Simulation summary

formula	symmetry	system	theory	remark	result	observed
HfSnO4	Cmmm, #65	at a pressure of 5 GPa	PBEsol	-	maximum distance from Hf to its first-shell neighbors 2.061 angstrom; volume change -2.272 %	-
SiGe	Cm	-	PBE	-	shortest interatomic distance involving Si 2.368 angstrom	-
GeSi2	P-3m1, #164	under biaxial strain of +2% in the (0001) plane	SevenNet-0 (machine-learned potential)	without LO-TO splitting	highest-frequency Γ mode without LO–TO splitting 390 cm⁻¹	-
SrPbHf2O6	P4/mmm, #123	-	SCAN	-	enthalpy of formation -3.28 eV atom⁻¹	-
SnSiO4	P21	-1% biaxial strain in the (010) plane	rigid-ion Morse (force field)	doubtful: it relaxed to a cell whose proportions differ from the given one's by over 8%	atomic volume 14.2 A^3/atom	-
ordered Cd0.5Hg0.5S0.5Se0.5	P3m1, #156	-	PBEsol0	-	calculated Eg (direct) 1.172 eV	-
BeTe	F-43m	-	PBEsol	-	bulk modulus K 61 GPa	bulk modulus 66.8 GPa
HfTiS4	P-3m1	-	r2SCAN+D3(BJ)-ATM	-	atomic volume 21.0 A^3/atom	-
CoNiSi4	P4/mmm, #123	-	PBE	-	cell parameter a 3.801 angstrom; unit-cell parameter c 5.390 angstrom; D_calc 4.904 g/cm3; nearest-neighbor distance averaged over all atoms 2.321 angstrom; shortest bond length from Si to its first coordination sphere 2.316 angstrom; maximum distance from Si to its first-shell neighbors 2.741 angstrom	-
AgBiO2	P63/mmc	-	HSE06@PBE	-	calculated band-gap energy 1.71 eV	-
HfSi	Cmmm, #65	-	PBE	-	atomic volume 17.8 A^3/atom	HfSi (Pnma): volume 16.97 Å³/atom (diffraction)
ErNi4Ag	F-43m, #216	under biaxial strain of -1% in the (001) plane	r2SCAN	-	atomic volume 13.6 A^3/atom	-
Li4ZrCO6	C2, #5	at a pressure of 16 GPa	r2SCAN	doubtful	cell parameter a 9.070 angstrom	-
TiVO4	Cmmm, #65	at the lattice parameters of HfVO4	PBE	-	N(E) within ~0.2 eV of EF 0.649 states/eV per atom; DOS spin polarization near EF 100 %; largest local magnetic moment (spin contribution) 1.038 μB	-
ordered Hf0.5Zr0.5Mo2	F-43m, #216	-3% axial strain in the [001] direction	CHGNet 0.3.0 (machine-learned potential)	-	strain energy per atom 2.157 meV/atom; applied uniaxial stress (σ > 0 for tension) -1.255 GPa	-
α-BeO	-	+1.6% axial strain in the [0001] direction	PBEsol	without LO-TO splitting	highest-frequency Γ mode without LO–TO splitting 865 cm⁻¹	unstrained BeO (bromellite, P63mc): highest zone-centre phonon 1097 cm⁻¹ (Raman)